Formula; Space group; Case; measured; Theory; Remark; Result
HfPtSe4; P2/m; -2% biaxial strain in the (100) plane; -; PBEsol; -; calculated VBM–CBM gap 0.00 eV
rhombohedral BiTaS2; No. 166; -; -; LDA; -; "D(E) averaged from about 0.2 eV below to about 0.2 eV above E_F 0.657 states/eV per atom; mean magnitude of the group velocity on the Fermi surface 4.288 10⁵ m/s"
trigonal In2CS; No. 156; -; -; PBEsol; -; lowest zone-center optical phonon frequency (negative if imaginary) 64.03 1/cm
cubic PdNi3; No. 225; -; -; PET-OMat-S (machine-learned potential); -; lowest zone-center optical phonon frequency (negative if imaginary) 168.7 1/cm
Hf2Zr3S10; -; atomically thin sheet; -; r2SCAN; -; calculated VBM–CBM gap 1.57 eV
orthorhombic copper indium diselenide (CuInSe2); No. 43; -; CuInSe2 (phase not stated): band gap 1.06 eV (single crystal, 1.5 K, B exciton energy plus binding energy, p-type, photoluminescence); PBEsol; -; calculated VBM–CBM gap 0.00 eV
rhombohedral TaCo3; No. 166; -; volume 12.21 Å³/atom (diffraction); PBEsol; -; cell volume per atom 11.5 Å3/atom
tetragonal ScPb2SbO6; No. 123; uniaxial strain ε = -2% along [110]; -; PBEsol; -; mean transverse normal strain 0.512 %
orthorhombic Ga4PSb3; No. 25; -; -; PBE; -; formation energy from the elements -0.19 eV/atom
rhombohedral Zr3CN; No. 148; ε = +1.6% along [0001], all other strain components zero; -; r2SCAN+SOC; -; calculated VBM–CBM gap 0.00 eV
rhombohedral TiPd; No. 166; -; -; PBE; doubtful; D(E) averaged from about 0.2 eV below to about 0.2 eV above E_F 1.312 states/eV per atom
tetragonal LaInN2; No. 123; -; -; PET-OMat-S (machine-learned potential); -; "elastic constant C44 68.96 GPa; ν_H 0.286; v_L (polycrystal) 5.219 km s⁻¹; transverse sound velocity v_t of the polycrystalline aggregate 2.859 km s⁻¹; θ_D^el 373.9 K"
cadmium iodide (CdI2); -; atomically thin sheet, strained +3% along both in-plane axes; -; SevenNet-0 (machine-learned potential); -; lowest zone-center optical phonon frequency (negative if imaginary) 42.91 1/cm
monoclinic BaAl2HfO6; No. 11; -; -; HSE06@PBE; -; calculated E_g (direct) 4.042 eV
monoclinic Mo3Ru3Al5; No. 8; (001) plane strained biaxially by -2.4%; -; PBEsol; -; "lattice parameter along the a axis 8.588 Å; lattice constant b 3.772 Å; c-axis lattice parameter 9.992 Å; theoretical density 7.735 g/cm^3; mean NN distance 2.586 Å; minimum first-shell distance around Ru 2.475 Å"
AlNbAs2Br2; -; atomically thin sheet, strained -0.8% along both in-plane axes; -; HSE06@PBE; doubtful; CBM depth below vacuum 4.43 eV
rhombohedral LiMg2Mn3O8; No. 160; -3.6% biaxial strain parallel to (0001), zero out-of-plane strain; -; PBEsol; -; "mean NN distance 1.878 Å; minimum first-shell distance around Mn 1.869 Å; distance from Mn to its farthest first-shell neighbor 1.916 Å"
rock-salt sodium bromide; -; (001) plane strained biaxially by +2.4%; -; PET-OMat-S+D3(BJ) (machine-learned potential); -; lowest zone-center optical phonon frequency (negative if imaginary) 120.2 1/cm
hexagonal ErPt5; No. 191; uniaxial strain ε = -2.4% along [11-20]; -; MACE-MPA-0 (machine-learned potential); -; cell volume per atom 18.2 Å3/atom
orthorhombic Hf2SnGeO8; No. 71; external pressure of 2.5 GPa; -; PBE; -; calculated E_g (direct) 2.116 eV
orthorhombic Si2GeO6; No. 21; +2% biaxial strain parallel to (010), zero out-of-plane strain; -; PET-MAD-S 1.6 (machine-learned potential); -; "strain energy E_s 10.56 meV per atom; average in-plane normal stress (+ tensile, − compressive) 5.606 GPa"
LuGaO3; C2/m; -; -; WC; doubtful; direction-averaged hole mass m_h (harmonic mean) 1.216 m₀
orthorhombic Al4P3As; No. 38; -; -; GFN1-xTB (tight binding); -; θ_D^el 436.3 K
monoclinic Ag2CuSn; No. 6; uniaxial strain ε = +0.8% along [010]; -; PBE; -; cell volume per atom 17.9 Å3/atom
trigonal KRbAl2Ge2O8; No. 143; (0001) plane strained biaxially by +2%; -; HSE06; -; calculated VBM–CBM gap 5.24 eV
AlTaO4; Pbcn; +0.8% biaxial strain in the (010) plane; unstrained AlTaO4 (Pbcn): volume 10.06 Å³/atom (diffraction); MACE-MPA-0 (machine-learned potential); -; cell volume per atom 10.4 Å3/atom
hexagonal MgZnO2; No. 187; uniaxial strain ε = +0.8% along [0001]; Mg0.5Zn0.5O (alloy): band gap 4.5 eV (film); PW91; -; calculated VBM–CBM gap 1.34 eV
NbMoSe3Te; P3m1; -; -; PBE; -; D(E) averaged from about 0.2 eV below to about 0.2 eV above E_F 0.655 states/eV per atom
monoclinic Ba2Sb2O5; No. 14; -; -; SevenNet-l3i5 (machine-learned potential); -; "G_Hill 21.70 GPa; Young's modulus (Voigt–Reuss–Hill average) 52.97 GPa; ν_H 0.221; v_L (polycrystal) 3.225 km s⁻¹; transverse sound velocity v_t of the polycrystalline aggregate 1.931 km s⁻¹; θ_D^el 238.5 K"
ScAlO3; R3c; -; -; PBEsol; -; formation energy from the elements -3.31 eV/atom
CuAu-ordered GaAlN2; -; uniaxial strain ε = +1.5% along [001]; -; GW (G0W0 from PBE); -; calculated E_g (direct) 4.029 eV
CaF2-type platinum dialuminide; -; (001) plane strained biaxially by +1%; -; r2SCAN; -; "D(E) averaged from about 0.2 eV below to about 0.2 eV above E_F 0.381 states/eV per atom; mean magnitude of the group velocity on the Fermi surface 10.30 10⁵ m/s"